DFT results

Compound; Symmetry; Case; Theory; Remark; Result; measured
strontium bismuth oxide SrBi2O6; #162; vanadium replacing Bi, 1 in 6; DD-PBE0; -; "calculated widest gap near the Fermi level 3.508 eV; calculated gap between filled and empty levels 3.508 eV"; undoped SrBi2O6 (P-31m): optical gap 2.0 eV (diffuse reflectance)
K2PbHfSe4; P2/m; neutral Hf vacancy, 32-atom cell; DFT-HSE06; -; "calculated widest gap near the Fermi level 1.992 eV; calculated gap between filled and empty levels 0.000 eV"; -
diamond-cubic germanium; #227; -; DFT-HSE06; -; "calculated widest gap near the Fermi level 0.763 eV; calculated gap between filled and empty levels 0.763 eV"; -
ordered Cd0.75Zn0.25Se0.75Te0.25; #25; neutral Cd monovacancy (site 3 of 3), 32-atom cell; DFT-r2SCAN; doubtful: the moment doesn't fit the electron count, so bands are partly filled on this k-mesh; "calculated widest gap near the Fermi level 1.131 eV; calculated gap between filled and empty levels 0.000 eV"; -
InSbSe3; -; free-standing 2D crystal; DFT-HSE06; -; "calculated widest gap near the Fermi level 0.906 eV; calculated gap between filled and empty levels 0.906 eV"; -
radium indium phosphide RaIn2P2; #194; neutral P self-interstitial, 30-atom cell; SCAN0; doubtful; "calculated widest gap near the Fermi level 0.332 eV; calculated gap between filled and empty levels 0.000 eV"; -
MnC2N2S2; #2; neutral N on the C site, 28-atom cell; HLE17; -; "calculated widest gap near the Fermi level 1.060 eV; calculated gap between filled and empty levels 1.060 eV"; undoped MnC2N2S2 (C2/m): band gap 4.2 eV (powder, diffuse reflectance)
potassium barium vanadium fluoride KBaVF6; #156; -; HISS; doubtful; calculated widest gap near the Fermi level 5.223 eV; -
ordered ZnSnP0.5As1.5; #5; S replacing P, 1 in 4; DFT-r2SCAN; -; "calculated widest gap near the Fermi level 0.404 eV; calculated gap between filled and empty levels 0.000 eV"; -
BaGe7P12; R-3; As substituting for P (site 1 of 2), 1 in 24; DFT-PBEsol; -; "calculated widest gap near the Fermi level 0.971 eV; calculated gap between filled and empty levels 0.971 eV"; undoped BaGe7P12 (R-3): band gap 1.6 eV (powder, diffuse reflectance)
magnesium yttrium chromium sulfide Mg2Y3CrS8; #166; -; HSEsol; -; "calculated widest gap near the Fermi level 1.944 eV; calculated gap between filled and empty levels 1.944 eV; largest spin moment on one atom 3.067 μB"; -
cesium lithium manganese hydride Cs2LiMnH6; #164; O replacing H, 5.56% O; DFT-HSE06; doubtful; calculated widest gap near the Fermi level 2.060 eV; -
MgO8Cl2; P21/c; Se substituting for Cl, 1 in 8; DFT-HSE06; doubtful: the cell isn't fully relaxed; "calculated widest gap near the Fermi level 4.271 eV; calculated gap between filled and empty levels 2.521 eV; net spin moment of the cell 1 μB; largest spin moment on one atom 0.727 μB"; -
LiNbO3-type ZnTiO3; R3c; -; DD-RSH-CAM; -; "calculated widest gap near the Fermi level 5.888 eV; calculated gap between filled and empty levels 5.888 eV"; ZnTiO3 (R-3): band gap 3.1 eV
ordered LiTa0.5Nb0.5O3; #25; neutral O monovacancy (next to 2 Li, 1 Nb and 1 Ta), 40-atom cell; r2SCAN50; -; "calculated widest gap near the Fermi level 3.562 eV; calculated gap between filled and empty levels 3.155 eV; net spin moment of the cell 2 μB; largest spin moment on one atom 0.514 μB"; -
Ba4PI5; #2; -; optB86b-vdW; -; "calculated widest gap near the Fermi level 1.715 eV; calculated gap between filled and empty levels 1.715 eV"; -